DFT results

With r²SCAN, we obtain for LiMgSeH in R-3m a volume of 18.3 Å³ per atom.

With r²SCAN, we obtain for FrAgSnCl2F4 in C2 a volume of 25.7 Å³ per atom.

With PBEsol, we obtain for Ru2Hf2C3 in C2/m a volume of 12.2 Å³ per atom.

With PET-OMAD-S (machine-learned potential), we obtain for orthorhombic AgCuCoSn in Pmmm a volume of 14.4 Å³ per atom.

Calculations on rhombohedral Be2BO3H in R-3c with r2SCAN+rVV10 yield a volume of 9.5 Å³ per atom.

Calculations on cubic antiperovskite Ca3GeO in Pm-3m (at 3 GPa) with MACE-MPA-0 (machine-learned potential) yield a volume of 20.9 Å³ per atom. In the lab, Ca3GeO (Pm-3m) at ambient pressure shows a volume of 21.14 Å³/atom (diffraction).

Calculations on HfCuIr2Co2Al2 in P-4m2 with PET-OMAD-S (machine-learned potential) yield a volume of 13.2 Å³ per atom.

Calculations on trigonal Sr3PbSn2O9 in P-3m1 with PBEsol yield a volume of 14.0 Å³ per atom.

With optB88-vdW, we obtain for hexagonal Sn2Se in P6_3/mmc a volume of 29.0 Å³ per atom.

Calculations on tetragonal MgIrLi2 in I4/mmm with optB86b-vdW yield a volume of 14.6 Å³ per atom.

Calculations on zinc-blende CoN with rSCAN yield a volume of 9.4 Å³ per atom.

With r2SCAN+D3(BJ), we obtain for C2H6Hg2O6S2 in C2/c (at 1.5 GPa) a volume of 11.6 Å³ per atom.

With BEEF-vdW, we obtain for cubic KAc2OsSe6 in Fm-3m (remark: doubtful) a volume of 28.7 Å³ per atom.

With PBEsol, we obtain for monoclinic Nb2Co7 in C2/m ((100) plane strained biaxially by +1.6%) a volume of 11.7 Å³ per atom.

Calculations on hexagonal Ag3Sn in P6_3/mmc with optB88-vdW yield a volume of 19.6 Å³ per atom. Experimentally, Ag3Sn (Pmmn) has a volume of 18.49 Å³/atom (diffraction).

Calculations on La3Pd4Cu4 in Immm with HSE06 yield a volume of 19.9 Å³ per atom.

With PBEsol, we obtain for Y2Ir6B in Fm-3m (-1% biaxial strain in the (001) plane) a volume of 14.9 Å³ per atom.

Calculations on tetragonal Cs2TeO2F4 in I4/mmm (pressure: 1 GPa) with PBEsol (remark: doubtful: two programs disagree under PBEsol) yield a volume of 19.7 Å³ per atom.

Calculations on Sc4Hf2TlIn in P4/mmm (-0.75% biaxial strain in the (001) plane) with PBEsol yield a volume of 22.0 Å³ per atom.

Calculations on orthorhombic CuC2N3 in Cmcm (ε_[001] = +2%, uniaxial) with HSE06+D3 yield a volume of 14.6 Å³ per atom.

With r²SCAN, we obtain for tetragonal FeCo5Al2 in I4/mmm a volume of 11.5 Å³ per atom.

With HSE06, we obtain for orthorhombic BaAg2SiO3Se in Cmm2 a volume of 18.3 Å³ per atom.

Calculations on rhombohedral Zr5O8 in R-3m with vdW-DF3-opt2 yield a volume of 13.3 Å³ per atom.

With HSE06+D3, we obtain for cubic C4H12Br4FeP in F-43m (pressure: 1 GPa) a volume of 14.2 Å³ per atom.

With SevenNet-0 (machine-learned potential), we obtain for monoclinic Li2USe3 in C2/m a volume of 22.8 Å³ per atom.

With r²SCAN, we obtain for monoclinic Zr6C3N2 in C2/m a volume of 13.9 Å³ per atom.

Calculations on Ca2MgTe3 in Immm with LDA yield a volume of 28.6 Å³ per atom.

Calculations on rhombohedral Sn2Ge2C3 in R3m with PET-OMAD-S (machine-learned potential) yield a volume of 15.9 Å³ per atom.

With MACE-MPA-0 (machine-learned potential), we obtain for orthorhombic Y3SiN in Cmcm a volume of 20.6 Å³ per atom.

With r²SCAN, we obtain for MgAg2TeSe4 in Imma (+1% biaxial strain in the (010) plane) a volume of 22.6 Å³ per atom.

Calculations on trigonal Ti3NbSe8 in P-3m1 with r2SCAN+rVV10 yield a volume of 22.1 Å³ per atom.

Calculations on rhombohedral Pb3Hg4STe6 in R3m with PBEsol yield a volume of 37.8 Å³ per atom.